Calculated properties

| Formula | Space group | Case | Theory | Remark | Result | lab value |
|---|---|---|---|---|---|---|
| NbRh2Co | P4/mmm, tetragonal | - | HSE | - | density of states within about 0.2 eV of the Fermi level 0.370 states/eV per atom; mean Fermi velocity 5.857 10⁵ m/s; shear modulus (Hill average) 161.2 GPa; Young's modulus (Hill average) 404.9 GPa; elastic constant C11 435.8 GPa; elastic constant C12 186.0 GPa | - |
| W2Ta3Ni | Cm, monoclinic | - | r²SCAN | - | density of states within about 0.2 eV of the Fermi level 0.764 states/eV per atom | - |
| BaSrTl2I6 | R3, rhombohedral | +4.5% uniaxial strain parallel to [0001] | r²SCAN | - | calculated smallest direct gap 3.785 eV | - |
| Co3Ni2Cu | P3m1, trigonal | - | r²SCAN | - | magnetic moment 1.11 μB per atom | - |
| ordered NaSe0.5S0.5 | P63mc, hexagonal | -0.8% (10-10) biaxial strain | GGA-PBEsol | - | calculated band gap 0.72 eV | - |
| Ti3Co2Cu2 | I4/mmm | - | GGA-PBEsol | - | volume 12.9 Å³ per atom | - |
| ordered Pd4Te0.5Se0.5 | C2, monoclinic | -1% (001) biaxial strain | r²SCAN | - | volume 16.1 Å³ per atom | - |
| Mn7Al2O6 | C2/m, monoclinic | - | r2SCAN+rVV10 | - | density of states within about 0.4 eV of the Fermi level 0.403 states/eV per atom; spin polarisation near the Fermi level 29.37 %; largest spin moment on one atom 3.860 μB | - |
| AgC2N3 (silver(I) dicyanamide) | Pnma, orthorhombic | - | GGA-PBEsol | - | volume 15.1 Å³ per atom | volume 14.53 Å³/atom (diffraction) |
| Nb10Mo | C2/m, monoclinic | - | GGA-PBEsol | - | bulk modulus 190 GPa | - |
| Na2InBiI6 | R3, rhombohedral | -1% (0001) biaxial strain | HSE | - | calculated smallest direct gap 2.220 eV; hole mass (harmonic mean over directions) 0.428 m_e; energy relative to the unstrained cell 0.496 meV/atom; mean in-plane stress, positive in tension -0.160 GPa | - |
| CaLi | Pm-3m, cubic | - | LDA | - | volume 28.8 Å³ per atom | - |
| NbVRu3Si2 | R3m | +2% biaxial strain in the (0001) plane | SevenNet-0 (machine-learned potential) | - | volume 15.2 Å³ per atom | - |
| ordered PtSe0.5S0.5 | P4/mmm, tetragonal | - | LDA | doubtful: it includes the strain energy of another functional's geometry | formation energy -0.04 eV per atom | - |
| Mg6Ni2Ag | P-3m1 | on the lattice of Mg6Ir2Ag | GGA-PBEsol | - | bulk modulus 66 GPa | - |
| NaLaZr2O6 | R3 | - | HSE06+BSE | doubtful | binding energy of the lowest direct exciton 0.663 eV; energy of the lowest bright exciton 4.985 eV; refractive index at 589 nm with excitons 2.177 | - |
| Sr4AgAu2Bi | R-3m, rhombohedral | - | HSE | - | density of states within about 0.2 eV of the Fermi level 0.335 states/eV per atom | - |
| Ru3Al2Si | Cmmm, orthorhombic | +3% (100) biaxial strain | r²SCAN | - | density of states within about 0.2 eV of the Fermi level 0.579 states/eV per atom; energy relative to the unstrained cell 30.14 meV/atom; mean in-plane stress, positive in tension 11.95 GPa | - |
| Mg4Se2STe | I-42m, tetragonal | - | PET-OMat-S (machine-learned potential) | - | shear modulus (Hill average) 15.08 GPa; Young's modulus (Hill average) 40.76 GPa; elastic constant C11 58.21 GPa; elastic constant C12 40.37 GPa; elastic constant C13 39.48 GPa; elastic constant C33 55.49 GPa | - |
| ScNbO4 (scandium orthoniobate) | I41/a, tetragonal | - | HSE | - | volume 10.9 Å³ per atom | - |
| wurtzite BeTe | P63mc | - | GGA-PBEsol | - | hole mass (harmonic mean over directions) 0.348 m_e; shear modulus (Hill average) 40.50 GPa; Young's modulus (Hill average) 99.21 GPa; elastic constant C11 118.9 GPa; elastic constant C12 35.59 GPa | - |
| CaMgPt4 | F-43m, cubic | - | r2SCAN-L | - | density of states within about 0.2 eV of the Fermi level 0.791 states/eV per atom | - |
| NbW3S5Te3 | P3m1, trigonal | (0001) plane strained biaxially by +3%, remaining dimensions unchanged | HSE06+D3(BJ) | - | calculated band gap 0.00 eV | - |
| Hf2CoNiSi2Ge2 | Pm | Pm order with 50% unlike pairs | HSE | doubtful: it includes the strain energy of another functional's geometry | energy relative to the Pm order with 75% unlike pairs 3.238 meV/atom | - |
| infinite-layer SrNiO2 | - | - | optB88-vdW | - | magnetic moment 0.12 μB per atom | - |
| HfTi3SiC2 | Cmcm, orthorhombic | - | HSE | - | density of states within about 0.4 eV of the Fermi level 0.336 states/eV per atom | - |
| Zn3Hg2S4Te | Imm2 | - | r²SCAN | - | volume 23.6 Å³ per atom | - |
| ordered TiIn0.5Ga0.5 | P4/mmm, tetragonal | - | vdW-DF2 | - | volume 18.7 Å³ per atom | - |
| Co4Ga3Pb | R-3m, rhombohedral | - | r²SCAN | - | density 10.19 g/cm³; mean distance to the nearest neighbour 2.458 Å; lattice constant a 3.987 Å; mean distance from the Pb site to its 8 nearest neighbours 2.794 Å | - |
| Mg3ZnSe3Te | Pmm2, orthorhombic | - | MN12-SX | - | calculated smallest direct gap 2.579 eV | - |
| Ca2PdAu3In2 | P3m1, trigonal | - | HSEsol+SOC | - | volume 21.1 Å³ per atom | - |
| CuAu3Ag2In4Sn2 | Pmm2, orthorhombic | - | vdW-DF-C09 | doubtful: the k-mesh, or the interpolation on it, may be too coarse | density of states within about 0.4 eV of the Fermi level 0.395 states/eV per atom | - |